With DFT (PBEsol), we obtain for Zr₃TeSe₂ [R32, No. 155] a compression modulus of 120 GPa.
With PBEsol+U, we obtain for Cs₂MoOBr₅ [I4mm, No. 107] (remark: doubtful) a conduction-band effective mass of 3.89 m_0.
Calculations on BaFeRhP₂ [I4̄m2, No. 119] (+0.5% [001] uniaxial strain) with EV93 yield a mean density of states in a window of roughly ±0.2 eV centred on EF of 0.370 states/eV per atom.
Calculations on CsCdSb [P6₃/mmc, No. 194] with DFT (r2SCAN) yield a mean atomic volume of 41 Å³/atom.
Calculations on KGaPH [P3m1, No. 156] with AFQMC yield an energy of cohesion of 2.905 eV/atom.
With MS-PBEl, we obtain for kesterite Ag₂ZnSiS₄ a conduction-band effective mass of 0.22 m_0.
Calculations on HfZr₂Al [I4/mmm, No. 139] with TM yield a mean density of states in a window of roughly ±0.2 eV centred on EF of 0.824 states/eV per atom and an average electron speed at the Fermi level of 3.245 10⁵ m/s.
Calculations on MnFe₂Sn [Fm3̄m, No. 225] with DFT (PBEsol) (remark: not the ground state) yield a mean density of states in a window of roughly ±0.2 eV centred on EF of 1.155 states/eV per atom, an average electron speed at the Fermi level of 1.348 10⁵ m/s, an electron spin polarization in an energy window around EF of 88.75 %, an isotropic shear modulus μ (Hill approximation) of 61.07 GPa, a Young's modulus E in the Hill approximation of 166.5 GPa and a C11 of 226.1 GPa.
Calculations on MgZrNi₂ [Immm, No. 71] with DFT (r2SCAN) yield a calculated E_gap of 0.0 eV.
With hybrid DFT (HSE06), we obtain for MgHg₂Zn₃S₆ [P3m1, No. 156] (P = 0.5 GPa) a relative change in volume ΔV/V0 of -0.754 %.
Calculations on BaPtS₆ [P1̄, No. 2] with DFT (PBEsol) (remark: doubtful) yield a mh* (harmonic average over directions) of 0.945 m_0.
With PET-OMat-S (machine-learned potential), we obtain for NbAs2 [P6422] (remark: without LO-TO splitting) a highest-frequency Γ mode without LO–TO splitting of 201 cm^-1. In experiments on NbAs2 (monoclinic, C2/m), the highest zone-centre phonon is 300 cm⁻¹ (single crystal, 10 K, polarized Raman scattering).